DFT results

Ag2S4SiZn in Pmn21; SevenNet-l3i5 (machine-learned potential); arithmetic mean of the Voigt and Reuss shear moduli 17.39 GPa; Young's modulus (Voigt–Reuss–Hill average) 47.47 GPa; Poisson's ratio (Hill) 0.365; isotropic aggregate VP 4.394 km s⁻¹; polycrystalline shear wave velocity 2.024 km s⁻¹; elastic Debye temperature θD 244.6 K
CdHg6S7 in R3m; PET-MAD-S 1.6 (machine-learned potential); arithmetic mean of the Voigt and Reuss shear moduli 11.74 GPa; Young's modulus (Voigt–Reuss–Hill average) 32.87 GPa; second-order elastic constant C11 75.91 GPa; second-order elastic constant C12 47.17 GPa; second-order elastic constant C13 41.85 GPa; second-order elastic constant C33 80.07 GPa
Ta5Rh2 intermetallic in I4/mmm; SevenNet-0 (machine-learned potential); arithmetic mean of the Voigt and Reuss shear moduli 24.00 GPa; Young's modulus (Voigt–Reuss–Hill average) 69.37 GPa; second-order elastic constant C11 227.6 GPa; second-order elastic constant C12 209.1 GPa; second-order elastic constant C13 193.9 GPa; second-order elastic constant C33 238.6 GPa
Mg3BN3 in P4/mmm; DFT (PBEsol); arithmetic mean of the Voigt and Reuss shear moduli 50.70 GPa; Young's modulus (Voigt–Reuss–Hill average) 133.2 GPa; second-order elastic constant C11 277.4 GPa; second-order elastic constant C12 21.69 GPa; second-order elastic constant C13 51.54 GPa
Sr2Sc2O5 (strontium scandium oxide) in C2/m; PET-OMat-S (machine-learned potential); arithmetic mean of the Voigt and Reuss shear moduli 51.33 GPa; Young's modulus (Voigt–Reuss–Hill average) 134.3 GPa; Poisson's ratio (Hill) 0.308; isotropic aggregate VP 6.466 km s⁻¹; polycrystalline shear wave velocity 3.405 km s⁻¹; elastic Debye temperature θD 466.1 K
Fe2IrRuSi4Sr2 in C222; PET-OMat-S (machine-learned potential); arithmetic mean of the Voigt and Reuss shear moduli 60.46 GPa; Young's modulus (Voigt–Reuss–Hill average) 140.7 GPa; Poisson's ratio (Hill) 0.164; isotropic aggregate VP 4.814 km s⁻¹; polycrystalline shear wave velocity 3.052 km s⁻¹; elastic Debye temperature θD 383.4 K
Hg6S5Te in P3m1; PET-OMat-S (machine-learned potential); arithmetic mean of the Voigt and Reuss shear moduli 14.84 GPa; Young's modulus (Voigt–Reuss–Hill average) 40.10 GPa; second-order elastic constant C11 63.75 GPa; second-order elastic constant C12 36.11 GPa; second-order elastic constant C13 31.81 GPa; second-order elastic constant C33 77.95 GPa
GeNSc2 in P63/mmc; MACE-MPA-0 (machine-learned potential); arithmetic mean of the Voigt and Reuss shear moduli 70.59 GPa; Young's modulus (Voigt–Reuss–Hill average) 176.1 GPa; second-order elastic constant C11 198.2 GPa; second-order elastic constant C12 66.49 GPa; second-order elastic constant C13 73.56 GPa; second-order elastic constant C33 222.4 GPa
Bi2SnSe5 (bismuth tin selenide) in P1; rVV10; arithmetic mean of the Voigt and Reuss shear moduli 5.12 GPa; Young's modulus (Voigt–Reuss–Hill average) 13.97 GPa; Poisson's ratio (Hill) 0.364
α-SSn in Pnma, at a pressure of 3 GPa; r2SCAN meta-GGA; arithmetic mean of the Voigt and Reuss shear moduli 26.31 GPa; Young's modulus (Voigt–Reuss–Hill average) 66.23 GPa; Poisson's ratio (Hill) 0.259; isotropic aggregate VP 3.885 km s⁻¹; polycrystalline shear wave velocity 2.216 km s⁻¹; vs measured: SSn (Pnma) at ambient pressure: shear modulus = 14.5 GPa (ultrasonic pulse echo), Young's modulus = 39.6 GPa (ultrasonic pulse echo), Poisson's ratio = 0.251 (polycrystal, 97% dense, ultrasonic longitudinal and transverse speeds), longitudinal speed of sound = 3715 m/s (ultrasonic pulse echo), transverse speed of sound = 1701 m/s (ultrasonic pulse echo)
Bi2GeSb2Te7 in P-3m1; rVV10; arithmetic mean of the Voigt and Reuss shear moduli 21.77 GPa; Young's modulus (Voigt–Reuss–Hill average) 54.21 GPa; second-order elastic constant C11 72.37 GPa; second-order elastic constant C12 18.14 GPa; second-order elastic constant C13 24.39 GPa
LiAgGa2S4 (lithium silver gallium sulfide) in I-42m; PET-OMat-S (machine-learned potential); arithmetic mean of the Voigt and Reuss shear moduli 23.55 GPa; Young's modulus (Voigt–Reuss–Hill average) 61.44 GPa; second-order elastic constant C11 72.69 GPa; second-order elastic constant C12 49.31 GPa; second-order elastic constant C13 38.15 GPa; second-order elastic constant C33 74.76 GPa
MgZrAuAg intermetallic in F-43m; PET-OMAD-S (machine-learned potential); arithmetic mean of the Voigt and Reuss shear moduli 34.43 GPa; Young's modulus (Voigt–Reuss–Hill average) 93.32 GPa; second-order elastic constant C11 133.1 GPa; second-order elastic constant C12 94.76 GPa; second-order elastic constant C44 50.96 GPa; Poisson's ratio (Hill) 0.355
BiAuF6 (bismuth gold fluoride) in Fm-3m; MACE-MPA-0 (machine-learned potential) (remark: doubtful: the cell is unstable against strain in DFT); arithmetic mean of the Voigt and Reuss shear moduli 8.58 GPa; Young's modulus (Voigt–Reuss–Hill average) 24.64 GPa; Poisson's ratio (Hill) 0.436; isotropic aggregate VP 3.860 km s⁻¹; polycrystalline shear wave velocity 1.299 km s⁻¹; elastic Debye temperature θD 158.9 K
L11 AuCu; PET-OMAD-S (machine-learned potential); arithmetic mean of the Voigt and Reuss shear moduli 38.95 GPa; Young's modulus (Voigt–Reuss–Hill average) 107.9 GPa; Poisson's ratio (Hill) 0.386; isotropic aggregate VP 3.743 km s⁻¹; polycrystalline shear wave velocity 1.615 km s⁻¹; elastic Debye temperature θD 222.9 K; vs measured: AuCu (fcc, Fm-3m): Young's modulus = 102.97 GPa (polycrystal)
Y3FeNi2 intermetallic in P4/mmm; MACE-MPA-0 (machine-learned potential); arithmetic mean of the Voigt and Reuss shear moduli 31.29 GPa; Young's modulus (Voigt–Reuss–Hill average) 81.40 GPa; second-order elastic constant C11 121.8 GPa; second-order elastic constant C12 38.89 GPa; second-order elastic constant C13 38.64 GPa; second-order elastic constant C33 137.7 GPa